Computed values

## GaAlSc4N6 [No. 12]
DFT (LDA) results
theoretical band gap E_g: 0.6 eV

## AlIn2PAs2 [No. 8]
PBEsol+D3(BJ) results
theoretical band gap E_g: 0.4 eV

## PbSe [No. 63]
GLLB-SC results
theoretical band gap E_g: 1.6 eV
experimental value: PbSe (NaCl type, Fm-3m): band gap 0.26 eV (at L)

## NiPdSi2 [No. 25]
DFT (LDA) results
theoretical band gap E_g: 0.0 eV

## MgSiO3 [C2/m]
HSE06@PBE results
theoretical band gap E_g: 6.3 eV
experimental value: MgSiO3 (enstatite, Pbca): band gap 8.8 eV (300 K, normal-incidence specular reflectance)

## KMgBi [P4/nmm], (100) surface, 7.3 Å film
HSE06@PBE results
theoretical band gap E_g: 0.8 eV
experimental value: bulk KMgBi (P4/nmm): band gap 0.02 eV (single crystal, 5.2 K, scanning tunnelling spectroscopy)

## rutile SnO2 [No. 136], (0 0 1) surface, 9.6 Å film
HSE06@PBE results
theoretical band gap E_g: 2.3 eV
experimental value: bulk SnO2 (tetragonal, P42/mnm): band gap 3.54 eV (300 K)

## CdAgSb [No. 216], (1 1 0) surface, 11.6 Å film
DFT-PBEsol results
theoretical band gap E_g: 0.0 eV

## rock-salt AgCl [No. 225]
PBEsol0 results
theoretical band gap E_g: 3.0 eV
experimental value: band gap 3.25 eV

## CsK3F4 [Pm-3m]
DFT-PBEsol results
theoretical band gap E_g: 5.0 eV

## diamond cubic Si [No. 227], (1 1 1) surface, 12.6 Å film, hydrogen-capped
DFT-PBEsol results
theoretical band gap E_g: 0.9 eV
experimental value: bulk Si (diamond structure, Fd-3m): band gap 1.12 eV

## GeSiO4 [No. 65], (1 0 0) surface, 9.1 Å film
WC results
theoretical band gap E_g: 2.5 eV

## BiSb3STe5 [No. 8]
r2SCAN+D3(BJ) results
theoretical band gap E_g: 0.3 eV

## 1T-PtSSe, freestanding sheet, 2 layers
DFT (LDA) results
theoretical band gap E_g: 0.3 eV

## HgMg2 [No. 62], (1 0 0) surface, 12.2 Å film
DFT-PBE results
theoretical band gap E_g: 0.0 eV
experimental value: bulk HgMg2 (phase not stated): band gap 0 eV (a metal, no gap)

## La2YLuO6 [P3m1]
DFT-PBEsol results
theoretical band gap E_g: 3.9 eV

## YNbO4 [P21], (100) surface, 5.1 Å film
HSE06+D3(BJ)-ATM results
theoretical band gap E_g: 4.2 eV
experimental value: bulk YNbO4 (monoclinic fergusonite, C2/c): band gap 4.55 eV (powder, UV-vis diffuse reflectance)

## monoclinic AlGaO3 [C2/m], (100) surface, 20.9 Å film
DFT-PBE results
theoretical band gap E_g: 2.7 eV
experimental value: AlGaO3 (alloy, R-3c): band gap 6.45 eV (film, XPS energy-loss onset)

## BaCsI3 [No. 62], (0 1 0) surface, 5.2 Å film
PBE0@PBE results
theoretical band gap E_g: 5.8 eV

## Co2TiHfSb2 [No. 160], (11-20) surface, 4.2 Å film
DFT-PBEsol results
remark: doubtful: the gap is so narrow that the bands may be crossed or inverted
theoretical band gap E_g: 0.1 eV

## AlPO4 [No. 82]
revTPSS results
theoretical band gap E_g: 6.1 eV
experimental value: AlPO4 (phase not stated): optical gap 8.1 eV

## Sc2YN3 [No. 71], (0 0 1) surface, 9.8 Å film
DFT (r2SCAN) results
theoretical band gap E_g: 0.5 eV

## RbSbF6 [R-3], (11-20) surface, 3.9 Å film
HSEsol results
theoretical band gap E_g: 8.0 eV

## BeZn2S2Se [Imm2], (010) surface, 11.1 Å film
DFT (r2SCAN) results
theoretical band gap E_g: 3.2 eV